Within SevenNet-l3i5 (machine-learned potential), MgCdZnO3 [P-3m1] (P-3m1 order with 33% unlike pairs) is found to have a bulk modulus B of 149 GPa.

Within MACE-MPA-0 (machine-learned potential), zinc-blende ZnS [F-43m] is found to have a bulk modulus B of 71 GPa. As measured, ZnS (F-43m) has a bulk modulus of 77.6 GPa (zincblende).

B1 GaN was studied in LDA, where its bulk modulus B equals 255 GPa. In the lab, GaN (Fm-3m) shows a bulk modulus of 208 GPa (rock salt, high-pressure phase, bulk sample, high-pressure X-ray diffraction).

Within GGA-PBEsol, BeCdSSe [R3m] is found to have a bulk modulus B of 66 GPa.

Ni3PdSi4 [Pm] was studied in GFN1-xTB (tight binding) (remark: doubtful: it relaxed to a cell whose proportions differ from the given one's by over 8%), where its bulk modulus B equals 101 GPa.

Within SevenNet-0 (machine-learned potential), MgO4SnZn [Imma] is found to have a bulk modulus B of 134 GPa.

IrMnTi2 [P4/mmm] was studied in SevenNet-l3i5 (machine-learned potential), where its bulk modulus B equals 168 GPa.

Within GGA-PBE, NNb [P63mc] is found to have a bulk modulus B of 226 GPa. In experiments on NNb (hexagonal epsilon-NNb, P63/mmc), the bulk modulus is 360 GPa (powder, synchrotron XRD in diamond-anvil cell).

Al3AsPSb [P3m1] was studied in GGA-PBEsol, where its bulk modulus B equals 68 GPa.

MnO6Ti2Zn [R3] was studied in MACE-MPA-0 (machine-learned potential), where its bulk modulus B equals 175 GPa.

GaN3Sc2 [P-3m1] was studied in GGA-PBE, where its bulk modulus B equals 200 GPa.

Hg3MgS2Te2 [P3m1] was studied in GGA-PBE, where its bulk modulus B equals 40 GPa.

NiRu5 [P-6m2] was studied in MACE-MPA-0 (machine-learned potential), where its bulk modulus B equals 304 GPa.

B6Cr2La [Immm] was studied in SevenNet-l3i5 (machine-learned potential), where its bulk modulus B equals 222 GPa.

Within GGA-PBEsol, Al2AsP [R-3m] is found to have a bulk modulus B of 98 GPa.

Within PET-MAD-S 1.6 (machine-learned potential), AlGaSb2 [R3m] is found to have a bulk modulus B of 50 GPa.